Computed values

[DFT-PBEsol] CsKNa2C4 [Pmm2]: bulk elastic modulus = 25 GPa
[DSH] AgAlSe2 [P63/mmc]: theoretical direct band gap = 2.224 eV [measured: AgAlSe2 (I-42d): band gap = 2.55 eV]
[SevenNet-l3i5 (machine-learned potential)] Cs2NaInI4 [P2/m]: mean atomic volume = 49.2 A^3/atom
[DFT-PBEsol] Ba2AuSb [Fm-3m], +1.5% biaxial strain in the (001) plane: ΔE vs. the undeformed cell = 3.267 meV atom⁻¹, average in-plane stress (tensile positive) = 1.110 GPa